[GW (G0W0 from r2SCAN)] Mn2Cd2SSe3 in P1, triclinic: calculated electronic band gap = 2.2 eV
[r2SCAN+D3(BJ)] C3H5ClN2S in P21/c: E_f = -0.2 eV per atom
[RS-DDH] Mg3Cd2S3Se2 in Imm2, orthorhombic: calculated direct gap Eg,dir = 3.273 eV
[DFT-PBEsol] TmCsTe2 in R-3m, on the lattice of TmTlTe2 (remark: doubtful): DOS within ~0.2 eV of EF = 2.351 states/eV per atom
[r2SCAN+rVV10] InAlPt4Hf4Sb2 in I-4, tetragonal: atomic volume = 21 Å^3/atom
[PBEsol+SOC] UPb3 in P4/mmm: DOS within ~0.4 eV of EF = 1.543 states/eV per atom, maximum atom-resolved spin moment = 1.875 Bohr magnetons, maximum absolute m_orb over all atomic sites = 2.959 Bohr magnetons [observed: UPb3 (Pm-3m): ordered moment 1.7 μB (for U, roughly)]
[DFT-r2SCAN] Al2Rh4MnCr in P4/mmm, tetragonal: magnetization M = 0.9 Bohr magnetons per atom
[SOGGA] IrCo3Ni in Imm2, +2% biaxial strain in the (010) plane, other dimensions held: magnetization M = 0.0 Bohr magnetons per atom
[DFT (LDA)] BiIn2As in P-4m2, tetragonal: stiffness matrix element C44 = 22.98 GPa, Poisson's ratio νH in the Hill approximation = 0.326, longitudinal sound velocity vl (polycrystalline) = 3.313 km s⁻¹, polycrystalline transverse sound velocity = 1.683 km s⁻¹, Debye temperature from elastic wave velocities = 176.2 K
[PET-MAD-S 1.6 (machine-learned potential)] Cu2ZnSiSSe3 in P1: bulk modulus B0 = 69 GPa
[DFT-r2SCAN] Os3Si in Fm-3m: atomic volume = 14 Å^3/atom
[DFT-HSE06] Al4SnFe7 in P-3m1, trigonal: calculated electronic band gap = 0.0 eV
[DFT-r2SCAN] Zn4RuLa in F-43m, cubic: atomic volume = 17 Å^3/atom
[DFT-PBEsol] antifluorite Mg2Ge in Fm-3m, -1% uniaxial strain along [001]: n(193 nm) = 0.433, 193 nm extinction coefficient = 2.114 [observed: unstrained Mg2Ge (Fm-3m): refractive index 3.9 (at 550 nm, approximate value)]
[DFT-PBEsol] U3Si in I4/mmm, tetragonal, Fmmm input geometry: lattice parameter a = 5.924 Å, lattice parameter c = 8.379 Å, crystallographic density Dx = 16.76 g cm⁻³, average nearest-neighbor distance ⟨dNN⟩ = 2.837 Å, min. NN distance for U = 2.762 Å [observed: U3Si (ε, body-centred tetragonal, I4/mcm): density 15.58 g/cm³ (theoretical density)]
[EV93] AsH4Br in P4/nmm, tetragonal, at the lattice parameters of PH4Br (remark: doubtful): harmonic average of the effective mass of holes over crystal directions = 1.712 m_0
[DFT-r2SCAN] PdPt2Ru8Mn in Amm2, orthorhombic, at the lattice parameters of MnFe8Pt2Pd: average nearest-neighbor distance ⟨dNN⟩ = 2.576 Å, mean distance d_avg of the 12 nearest atoms from the Ru site = 2.664 Å
[DFT-PBEsol] CrWS6 in P4/nmm, tetragonal: E_f = 0.1 eV per atom
[TPSS] BaAgAlF6 in P312, at 6 GPa: calculated electronic band gap = 3.3 eV
[HSE06@PBE] Ge2SeTe in P2_1/m, monoclinic, sheared by +3.38% between the [100] and [010] axes (remark: doubtful: the k-points may have missed a band edge, or a crossing of bands): calculated direct gap Eg,dir = 0.468 eV
[DFT-HSE06] Mn2HfBa3O9 in P3m1, trigonal: atomic volume = 13 Å^3/atom
[DFT-r2SCAN] Ni4In in Immm, orthorhombic: DOS within ~0.2 eV of EF = 0.815 states/eV per atom, spin polarisation near the Fermi level = -52.31 %, maximum atom-resolved spin moment = 0.696 Bohr magnetons
[DFT-r2SCAN] Al3Ga4P6As in R3m, rhombohedral, +1% biaxial strain parallel to (10-10): lattice parameter c = 67.22 Å, crystallographic density Dx = 3.511 g cm⁻³, average nearest-neighbor distance ⟨dNN⟩ = 2.378 Å, shortest As nearest-neighbour distance = 2.412 Å, maximum distance from As to its first-shell neighbors = 2.468 Å, lattice strain perpendicular to the (10-10) planes = -0.574 %
[DFT-r2SCAN] GaScY2N4 in C2, monoclinic: harmonic average of the effective mass of holes over crystal directions = 0.381 m_0, configurational energy (Pmm2 ordering taken as zero) = 21.17 meV atom⁻¹
[DFT-r2SCAN] GaMnTiC in P-6m2, hexagonal: calculated electronic band gap = 0.0 eV
[rVV10] C6N6O3 in P21, +0.75% biaxial strain in the (001) plane (remark: doubtful: the cell may not be fully relaxed): electron band mass = 2.48 m_0
[MS-B86bl] SnRh10Ge5 in Pm, monoclinic, +3% biaxial strain parallel to (001): DOS within ~0.4 eV of EF = 0.552 states/eV per atom
[r2SCAN+D3(BJ)] Zr3HfSe12 in Cm, monoclinic: atomic volume = 24 Å^3/atom
[GLLB-SC] YTaO4 in P-4m2, at 2.5 GPa: harmonic average of the effective mass of holes over crystal directions = 1.338 m_0
[DFT-r2SCAN] AlFeNbMg in F-43m, cubic: bulk modulus B0 = 151 GPa
[PET-MAD-S 1.6+D3(BJ) (machine-learned potential)] Tl3Ga3Se4Te2 in Cm: E_f = -0.4 eV per atom
[BLYP] Na3Ba3Sb2Bi in P-62m: harmonic average of the effective mass of holes over crystal directions = 0.248 m_0